Computed values

PBEsol gives IrCuF8 (iridium copper fluoride) (Imm2, #44) (-1.5% uniaxial strain along [100]) a volume of 13 Å³ per atom.
LDA predicts that fcc Ir (Fm-3m, #225) has a volume of 14 Å³ per atom. Experiment gives it a volume of 14.15 Å³/atom (diffraction).
PBE predicts that Mn2HgGe (manganese mercury germanide) (Pmmm, #47) has a net magnetic moment of 1.5 μB per atom.
PET-MAD-S 1.6 (machine-learned potential) gives NbW2Si6 (niobium tungsten silicide) (C222, #21) a shear modulus (Hill average) of 149.9 GPa and a Young's modulus (Hill average) of 355.6 GPa.
PBE predicts that ScN (P63mc) (on the lattice of InN) has a calculated band gap of 2.8 eV. Measurements on unstrained ScN (Fm-3m) find a band gap of 0.9 eV.
PET-OMat-S (machine-learned potential) predicts that Cd4 S1 Se1 Te2 (Pm, #6) (-3% biaxial strain in the (001) plane) (remark: without LO-TO splitting) has a highest zone-center phonon frequency of 253 cm⁻¹.
LDA gives cubic perovskite SrNbO3 (Pm-3m, #221) (-1% biaxial strain in the (001) plane) a density of states within about 0.2 eV of the Fermi level of 0.242 states/eV per atom.
PBE predicts that Ca3ZrSn2O9 (Cmmm) has a volume of 14 Å³ per atom.
RPBE gives In2GaS3 (indium gallium sulfide) (Immm, #71) (+1.5% biaxial strain in the (001) plane) a density of states within about 0.2 eV of the Fermi level of 0.307 states/eV per atom.
MACE-MPA-0 (machine-learned potential) gives C1 Li6 Se1 (P-6m2, #187) (remark: without LO-TO splitting) a highest zone-center phonon frequency of 524 cm⁻¹.
PBE0@PBE predicts that O3 Si1 Zn1 (Imm2, #44) (started as Imm2) has a calculated smallest direct gap of 5.273 eV.
r2SCAN gives HfTi6C7 (hafnium titanium carbide) (R-3m, #166) (-4.5% biaxial strain in the (0001) plane) a density of states within about 0.4 eV of the Fermi level of 0.140 states/eV per atom.
PBE gives In2PCl (Pmn21) a hole mass (harmonic mean over directions) of 0.499 m_e.
GW (G₀W₀@PBE) predicts that ZrNF (F-43m) (-1% uniaxial strain along [001]) has a calculated smallest direct gap of 4.897 eV.
PBE gives AlTaO4 (P-4m2) a density of 7.452 g/cm³, a mean distance to the nearest neighbour of 1.919 Å, a lattice constant a of 3.413 Å, a lattice constant c of 5.201 Å and a mean distance from the Al site to its 4 nearest neighbours of 1.920 Å. Experiment gives AlTaO4 (alumotantite, Pbcn) a density of 7.47 g/cm³.
PBE predicts that CaNi2Se4 (calcium nickel selenide) (Fd-3m, #227) has a density of 4.941 g/cm³, a mean distance to the nearest neighbour of 2.532 Å, a lattice constant a of 10.84 Å and a mean distance from the Ni site to its 6 nearest neighbours of 2.495 Å.
revPBE gives rock-salt TiC a density of states within about 0.2 eV of the Fermi level of 0.150 states/eV per atom.
HSE06 gives Cd1 S1 Se1 Zn1 (P3m1, #156) (on the lattice of HgZnSSe) a calculated band gap of 1.7 eV. Measurements on Cd0.5Zn0.5S0.5Se0.5 (wurtzite, P63mc) find a band gap of 2.43 eV (film, 300 K, optical transmission).
PET-MAD-S 1.6 (machine-learned potential) predicts that Cu1 Ga1 S1 Te1 (R3m, #160) (-2% uniaxial strain along [0001]) has a lowest optical phonon at the zone centre (negative if imaginary) of 52.20 cm⁻¹.
PW91 predicts that beta-MoGe2 (I4/mmm) (+3.6% shear strain between [100] and [001]) has a density of states within about 0.2 eV of the Fermi level of 0.230 states/eV per atom and a mean Fermi velocity of 3.988 10⁵ m/s.
rigid-ion Morse (force field) predicts that MgZn2O3 (Cmc21) (+2% biaxial strain in the (010) plane, other dimensions held) has an energy relative to the unstrained cell of 8.206 meV/atom and a mean in-plane stress, positive in tension of 5.346 GPa.
PET-MAD-S 1.6 (machine-learned potential) predicts that Ti2NbVSi4 (titanium niobium vanadium silicide) (Pmmm, #47) (+3% biaxial strain in the (001) plane, other dimensions held) has an energy relative to the unstrained cell of 21.56 meV/atom and a mean in-plane stress, positive in tension of 7.526 GPa.
PET-OMat-S (machine-learned potential) predicts that In2AlGaO6 (R3) (+1% biaxial strain in the (0001) plane) has a volume of 11 Å³ per atom.
PBEsol predicts that quartz (SiO2) (P3221, #154) (+1.5% uniaxial strain along [0001]) has a static dielectric constant of 5. Measurements on unstrained SiO2 (quartz, P3121) find a static permittivity of 4.5 (approximate).